YSc2InN4 (R3m), -3.6% biaxial strain in the (0001) plane
functional: LDA
conduction-band effective mass: 0.35 m_0

BiSbSe3 (R3m), at 8 GPa
functional: r2SCAN
volume change: -12.14 %

Ru6PdNiSi4 (Pm)
functional: r2SCAN
density of states N(E) averaged over approximately EF ± 0.4 eV: 0.751 states/eV per atom

K4AgAuBi2 (C2/m), +1% biaxial strain in the (100) plane, other dimensions held
functional: LAK
hole eff. mass (directional harmonic avg.): 1.205 m_0

ScAlN2 (P4/mmm), +3% shear strain between [100] and [001]
functional: r2SCAN
calculated bandgap: 1.03 eV

In8PAs7 (Pm)
functional: PBE
calculated density: 5.234 g/cm3
average distance from each atom to its closest neighbor: 2.655 angstrom
lattice parameter a: 7.545 angstrom
b lattice parameter: 4.356 angstrom
c-axis lattice parameter: 14.45 angstrom
conventional unit cell angle β: 100.1 degrees

Ag3Sb (Pm-3m), at 10 GPa
functional: revTPSS
density of states N(E) averaged over approximately EF ± 0.2 eV: 0.270 states/eV per atom

Pb2TiSnO6 (I4mm)
functional: MACE-MPA-0 (machine-learned potential)
remark: without LO-TO splitting
ω_max(Γ): 724 cm-1

Sc6InN7 (Immm), at 3 GPa
functional: LDA
remark: doubtful: the gap is so narrow that the bands may be inverted
hole eff. mass (directional harmonic avg.): 0.395 m_0

Cd2FeO6, sheet
functional: PBEsol
remark: doubtful: the run may have ended in a false, metastable or unconverged electronic or spin state
work function φ: 7.81 eV

KSb2 (C2/m), on the lattice of RbSb2
functional: r2SCAN
average distance from each atom to its closest neighbor: 3.179 angstrom
mean distance d_avg of the 11 nearest atoms from the K site: 4.000 angstrom

AuCuAl2 (P-3m1)
functional: EAM (force field)
remark: without LO-TO splitting
ω_max(Γ): 242 cm-1

Pb2HfTiO6 (P4mm)
functional: PBEsol
remark: doubtful
conduction-band effective mass: 0.47 m_0

CuInSn2O6 (Pmm2), -2.4% uniaxial strain along [001]
functional: PBEsol
density of states N(E) averaged over approximately EF ± 0.2 eV: 0.236 states/eV per atom
DOS spin polarization near EF: -67.06 %
maximum site-projected spin moment: 0.141 Bohr magnetons
strain energy per atom: 2.262 meV/atom
σ (uniaxial, tension positive): -2.223 GPa

Ba4CoMoO8 (Cmmm)
functional: r2SCAN
magnetization M: 0.00 μB per atom

TlCl (Cmcm), +1% biaxial strain in the (100) plane
functional: PBEsol
remark: doubtful
conduction-band effective mass: 0.32 m_0
lab value: unstrained TlCl (Pm-3m): electron mass = 0.56 m_e (polaron mass, low temperature, cyclotron resonance)

Zn2SeTe (P3m1)
functional: PBE
remark: without LO-TO splitting
ω_max(Γ): 200 cm-1

La3Pt3Sb4 (I-43d)
functional: PET-MAD-S 1.6 (machine-learned potential)
ΔHf: -1.23 eV/atom

TiNiSi4 (R-3m)
functional: LDA
lowest optical phonon frequency at Γ (imaginary shown as negative): 160.5 cm-1

CsCl-type HfPd
functional: SCAN
V/N: 17.6 Å^3/atom

CdMnTe2 (Cmmm), +1% biaxial strain in the (100) plane
functional: PBE
lattice parameter a: 8.510 angstrom
b lattice parameter: 12.08 angstrom
c-axis lattice parameter: 4.159 angstrom
calculated density: 6.564 g/cm3
average distance from each atom to its closest neighbor: 2.975 angstrom
distance from manganese to the closest atom in its first coordination shell: 2.974 angstrom

ferberite (FeWO4) (P2/c), +0.8% uniaxial strain along [001]
functional: PET-OMat-S (machine-learned potential)
V/N: 11.9 Å^3/atom
lab value: unstrained FeWO4 (P2/c): volume = 11.26 Å³/atom (diffraction)

MnTiO3 (R3c)
functional: PBEsol
lattice parameter a: 5.117 angstrom
c-axis lattice parameter: 13.84 angstrom
calculated density: 4.786 g/cm3
average distance from each atom to its closest neighbor: 1.919 angstrom
distance from manganese to the closest atom in its first coordination shell: 2.057 angstrom
maximum distance from Mn to its first-shell neighbors: 2.199 angstrom
lab value: a = 5.205, c = 13.7 Å, density = 4.68 g/cm³ (LiNbO3 structure (MnTiO3-II))

sulvanite-type Cu3TaSe4, +2.4% uniaxial strain along [111], other dimensions held
functional: r2SCAN
average distance from each atom to its closest neighbor: 2.446 angstrom
distance from selenium to the closest atom in its first coordination shell: 2.441 angstrom
maximum distance from Se to its first-shell neighbors: 2.476 angstrom